Computed values

BiFeO₃ [No. 161], -0.5% biaxial strain parallel to (0001) by HSEsol (remark: not the ground state) => net magnetic moment μ 1.00 Bohr magnetons per atom [experiment: BiFeO3 (perovskite): saturation moment per atom 0.01 μB (in a saturating field, 5 K, weak ferromagnetism of canted antiferromagnet, epitaxial film, SQUID magnetometry)]
HfVSe₄ [No. 10], +0.75% biaxial strain parallel to (100) by PBEsol => net magnetic moment μ 0.19 Bohr magnetons per atom
RbTiSSe [No. 25] by r2SCAN => net magnetic moment μ 0.25 Bohr magnetons per atom
VFe [No. 221], -0.5% biaxial strain parallel to (001) by PBEsol => net magnetic moment μ 0.39 Bohr magnetons per atom [experiment: unstrained VFe (CuZn type, Pm-3m): saturation moment per atom 0.49 μB (0 K, ordered state)]
MnFe₃ [No. 123] by PBE => net magnetic moment μ 1.86 Bohr magnetons per atom
Co₉Pd₅ [No. 156] by PBE => net magnetic moment μ 1.25 Bohr magnetons per atom
RhCo2 [P-3m1] by r2SCAN => net magnetic moment μ 1.51 Bohr magnetons per atom
Y2Mn2O7 [Fd-3m], spins ferromagnetic by PBEsol => net magnetic moment μ 0.55 Bohr magnetons per atom [experiment: Y2Mn2O7 (Fd-3m): saturation moment per atom 0.4818 μB (powder, 5 K, magnetization versus field)]
CaMn₂PbO₆ [No. 38] by PBE+U => net magnetic moment μ 0.60 Bohr magnetons per atom
NiFe [No. 187] by r²SCAN+rVV10 => net magnetic moment μ 1.69 Bohr magnetons per atom [experiment: Fe0.5Ni0.5 (alloy, Fm-3m): saturation moment per atom 1.56 μB (single crystal, 300 K, disordered, volume magnetization)]
ZrCrN2 [P-6m2] by PBEsol (remark: not the ground state) => net magnetic moment μ 0.67 Bohr magnetons per atom
Cs₂TlNiF₆ [No. 225], under an applied pressure of 15 GPa by RPBE => net magnetic moment μ 0.11 Bohr magnetons per atom
GdRu₂Ge₂ [No. 139] by PBEsol (remark: doubtful) => net magnetic moment μ 1.41 Bohr magnetons per atom [experiment: saturation moment per atom 1.4 μB (in a saturating field, 2 K, vibrating-sample magnetometry)]
Mg3VRhO6 [R-3c] by PBE+U => net magnetic moment μ 0.18 Bohr magnetons per atom
Ge₂VSbTe₅ [No. 156], -0.8% biaxial strain parallel to (0001) by revPBE => net magnetic moment μ 0.23 Bohr magnetons per atom
Fe₄SnGe₇ [No. 38], -2% biaxial strain parallel to (100) by PBE => net magnetic moment μ 0.34 Bohr magnetons per atom
ScFeGe [No. 189], uniaxial strain ∥ [0001]: +0.8% by PBE => net magnetic moment μ 0.61 Bohr magnetons per atom
EuPd₂Sb₂ [No. 129] by PBE+U => net magnetic moment μ 0.00 Bohr magnetons per atom
FeCoB₂ [No. 38], shear strain of +3% between the [001] and [100] directions by PBE => net magnetic moment μ 0.21 Bohr magnetons per atom
Sb₂RuFeO₆ [No. 12], under an applied pressure of 20 GPa by r2SCAN (remark: doubtful) => net magnetic moment μ 0.34 Bohr magnetons per atom
ZrVN2 [P4/mmm], +0.75% uniaxial strain along [110] by PBEsol => net magnetic moment μ 0.21 Bohr magnetons per atom
V4GaS8 [F-43m], -1.2% uniaxial strain along [001] by LDA => net magnetic moment μ 0.35 Bohr magnetons per atom [experiment: unstrained V4GaS8 (F-43m): saturation moment per atom 0.062 μB]
TiWCo4 [F-43m] by PBE => net magnetic moment μ 0.27 Bohr magnetons per atom
Pr₃ZnC [No. 221], at the lattice parameters of Pr₃CdC by PBE+D4+U => net magnetic moment μ 1.38 Bohr magnetons per atom
β-Co by revPBE => net magnetic moment μ 1.70 Bohr magnetons per atom [experiment: saturation moment per atom 1.8 μB (fcc)]
CoTi [No. 221] by LAK (remark: doubtful) => net magnetic moment μ 0.45 Bohr magnetons per atom
Mn₂NiGaN [No. 123] by r2SCAN => net magnetic moment μ 1.07 Bohr magnetons per atom
CrCl₂ [No. 34] by PBE0 => net magnetic moment μ 0.00 Bohr magnetons per atom
RbKMn₂F₁₀ [No. 26] by PBE+U => net magnetic moment μ 0.43 Bohr magnetons per atom
PbFe₂O₄ [No. 40] by PBE (remark: not the ground state) => net magnetic moment μ 1.43 Bohr magnetons per atom
NiIr₂Sn₂ [No. 141] by PBE => net magnetic moment μ 0.00 Bohr magnetons per atom
Pb2TiVO6 [P4/mmm] by PBEsol => net magnetic moment μ 0.08 Bohr magnetons per atom